Computed values

HSE run on CaAl2SiO6 (C2) finished: theoretical least direct gap = 6.57 eV
HSE06+D3 run on AgTiO2F (I2_12_12_1) finished: theoretical least direct gap = 3.19 eV, density = 6.06 g/cm³, energy above competing phases = 25 meV/atom
HSE run on NbI2BrCl (Pmmm) finished: theoretical least direct gap = 0.77 eV
HSE run on K2S2O7 (C2) finished: theoretical least direct gap = 7.40 eV
HSE run on Na2DyScSe4 (R-3m) (remark: 4f levels left out) finished: theoretical least direct gap = 3.03 eV
HSE run on Ba2Sr2Ta2O9 (P-3m1) finished: theoretical least direct gap = 5.12 eV, density = 6.89 g/cm³, energy above competing phases = 31 meV/atom
HSE run on LiMo3NS5 (Cm) finished: theoretical least direct gap = 1.28 eV
HSE run on Sr2Sb2O2S3 (C2) finished: theoretical least direct gap = 2.17 eV [experiment: Sr2Sb2O2S3 (P21/c): band gap 2.44 eV (powder, diffuse reflectance)]
HSE run on Cs3Pb3Bi (P-1) finished: theoretical least direct gap = 1.25 eV
HSE run on trigonal Bi2Ge2Te5 finished: theoretical least direct gap = 1.05 eV
r²SCAN run on Zn2Mn3RuO8 (P-1) finished: theoretical least direct gap = 0.35 eV
HSEsol run on BaErCuSe3 (Cmcm) (remark: 4f levels left out) finished: theoretical least direct gap = 1.96 eV
r2SCAN+D3 run on PH2Cl3 (R-3) finished: theoretical least direct gap = 2.65 eV
HSE run on Rb3P7 (P4_1) finished: theoretical least direct gap = 2.96 eV, density = 2.40 g/cm³, energy above competing phases = 17 meV/atom
HSE run on ZnIn2S4 (P3m1) finished: theoretical least direct gap = 1.07 eV [experiment: ZnIn2S4 (hexagonal, P63mc): band gap 2.5 eV (powder, 300 K, UV-Vis diffuse reflectance)]
r2SCAN+rVV10 run on AgPbUCl6 (P-3) finished: theoretical least direct gap = 1.38 eV
r2SCAN+rVV10 run on TlAsCl4 (P-1) finished: theoretical least direct gap = 2.29 eV
HSE run on LiAlSiO4 (I-4) finished: theoretical least direct gap = 7.69 eV
r²SCAN run on Li2Be3GeN4 (C2/m) finished: theoretical least direct gap = 3.61 eV
HSE run on Tl2PoSe4 (C2/m) finished: theoretical least direct gap = 1.12 eV, theoretical band gap with spin-orbit coupling = 0.97 eV
HSE run on Al2O2ClF (P21/m) finished: theoretical least direct gap = 7.39 eV
HSE run on K2Tl3I7 (P2/m) finished: theoretical least direct gap = 1.55 eV
r2SCANh run on AlSi4C4N (I-4) finished: theoretical least direct gap = 2.84 eV, density = 3.24 g/cm³, energy above competing phases = 148 meV/atom
HSE run on Cs3Bi2Cl9 (R3m) finished: theoretical least direct gap = 4.57 eV [experiment: Cs3Bi2Cl9 (Pnma): smallest direct gap 4.42 eV (295 K, continuum onset)]
GGA-PBE run on Ca2PH (R-3m) finished: theoretical least direct gap = 1.41 eV
HSE run on Na3TaO4 (C2/c) finished: theoretical least direct gap = 6.42 eV
PBE+D3 run on (HClO)2(Cl2) (P2_1/c) finished: theoretical least direct gap = 2.42 eV
HSE run on P2Te2O9 (Cc) finished: theoretical least direct gap = 5.09 eV, theoretical band gap with spin-orbit coupling = 4.95 eV [experiment: band gap 4.3 eV]
HSE run on Rb4BiSnI3 (R3m) finished: theoretical least direct gap = 0.55 eV
r2SCAN+U run on Fe4O5 (Cmcm) finished: theoretical least direct gap = 0.82 eV
HSEsol run on Tl2Ge2Se5 (C2/c) finished: theoretical least direct gap = 2.23 eV, density = 6.07 g/cm³, energy above competing phases = -13 meV/atom [experiment: density 6 g/cm³ (Tl4Ge4S10 type, X-ray density, X-ray diffraction)]
HSE run on CsCuF6 (R-3) finished: theoretical least direct gap = 2.96 eV, density = 3.58 g/cm³